crystal; symmetry; system; functional; remark; result; measured
orthorhombic Cu2Y; Imma; -; vdW-DF2; -; "aggregate shear modulus 18.7 GPa; Young's modulus (isotropic average) 51.6 GPa; isotropic transverse contraction ratio 0.379; elastic tensor component C11 107 GPa; elastic tensor component C12 48.1 GPa; elastic tensor component C13 78.2 GPa"; -
chernovite-(Y) (YAsO4); -; -; LDA; -; atomic volume 12.6 Å^3/atom; volume = 12.40 Å³/atom (diffraction)
B2 CoTi; Pm-3m; -; rev-vdW-DF2; -; atomic volume 13.0 Å^3/atom; -
zinc-blende BSb; -; geometry optimized with r2SCAN; PBEsol with ACBN0's U's; with no U on a p shell; computed band gap E_g 0.65 eV; -
monoclinic FePS3; C2/m; -; LAK; -; Fe spin moment 3.53 μB; ordered moment = 4.52 μB (monoclinic layered, single crystal, for Fe, 2 K, single-crystal neutron diffraction)
cubic SiP2O7; Pa-3; -; r2SCAN+D4; -; atomic volume 11.2 Å^3/atom; SiP2O7 (P21/c): volume = 10.88 Å³/atom (diffraction)
tetragonal SnZnCu2S4; I-4; -; OFR2; -; enthalpy of formation -0.51 eV per atom; formation enthalpy = -467.6 kJ/mol
hexagonal Cs2W3O12Te; P63; -; RPBE; it relaxed far from the starting structure; enthalpy of formation -1.90 eV per atom; -
Ca3Al2Si3O12; Ia-3d; -; BLYP; -; computed band gap E_g 5.01 eV; -
Ca10Ge16B6O51; Pba2; -; r2SCAN0; -; computed band gap E_g 6.35 eV; -
rock-salt MnO; -; -; BLYP; -; cell length a 4.485 angstrom; a = 4.435 Å (face-centred cubic)
L12 Cu3Pd; Pm-3m; -; BEEF-vdW; -; cell length a 3.758 angstrom; a = 3.662 Å (α', ordered Cu3Au type)
danburite (CaSi2B2O8); -; -; r²SCAN; -; atomic volume 10.5 Å^3/atom; volume = 10.45 Å³/atom (298 K, diffraction)
GaMo4S8; F-43m; -; r2SCAN+D3; -; enthalpy of formation -0.94 eV per atom; -
orthorhombic CdSmCsSe3; Cmcm; -; PBE; -; enthalpy of formation -1.38 eV per atom; -
Fe2P-type Pt2Ge; P-62m; -; HSE06; -; enthalpy of formation -0.52 eV per atom; -